Formula	Symmetry	Case	Method	Result	experiment
CsRbTeF6	P3	+1% biaxial strain in the (0001) plane	DD-RSH-CAM	calculated minimum vertical band gap 9.162 eV	-
IrSnTe	#14	-	PBEsol	calculated minimum vertical band gap 0.566 eV	-
Ge$_{2}$Si	#119	-	MVS	calculated minimum vertical band gap 0.927 eV	-
ordered Zn$_{0.6}$Hg$_{0.4}$Te	#160	in the unit cell of Cd$_{3}$Hg$_{2}$Te$_{5}$	HSE06	calculated minimum vertical band gap 0.546 eV	-
AlBN$_{2}$	#160	uniaxially strained by +1.6% along [0001]	LDA	calculated minimum vertical band gap 3.905 eV	-
Rb$_{3}$AsSe$_{4}$	#217	-	evGW0@PBEsol	calculated minimum vertical band gap 3.396 eV	-
Ba2SrMg2As4	C2/m	-	HSE06	calculated minimum vertical band gap 0.596 eV	-
AlAsO4	Cmcm	-	GW (G0W0 from HSE06)	calculated minimum vertical band gap 6.630 eV	-
LiNbO3-type MgTiO3	R3c	+1% biaxial strain in the (10-10) plane	PBEsol	calculated minimum vertical band gap 3.623 eV	unstrained MgTiO3 (R-3): band gap = 3.7 eV (298 K)
Al$_{2}$SSe$_{2}$	#9	-	HSE06	calculated minimum vertical band gap 3.697 eV	-
ordered AlP$_{0.8}$Sb$_{0.2}$	#160	-	HSE06	calculated minimum vertical band gap 1.435 eV	-
GaAl$_{4}$N$_{2}$P$_{3}$	#119	under biaxial strain of -1.6% in the (001) plane	HSE06	calculated minimum vertical band gap 0.410 eV; elastic strain energy 4.497 meV per atom; mean biaxial stress (tension positive) -2.978 GPa	-
ordered Ga$_{0.5}$Al$_{0.5}$N	#129	+4.5% shear deformation between [110] and [001]	HSE06	calculated minimum vertical band gap 3.409 eV	-
B$_{5}$N$_{4}$P	#82	uniaxially strained by +1.6% along [001]	HSE06	calculated minimum vertical band gap 4.781 eV	-
strontium hafnium oxide	#63	under biaxial strain of +3% in the (010) plane	DD-r²SCANH	calculated minimum vertical band gap 6.396 eV	SrHfO3 (Pnma): band gap = 6.1 eV (film, spectroscopic ellipsometry)
In2Si2S3O3	P1	+2% uniaxial strain along [001], other dimensions held	PBEsol	calculated minimum vertical band gap 1.783 eV	-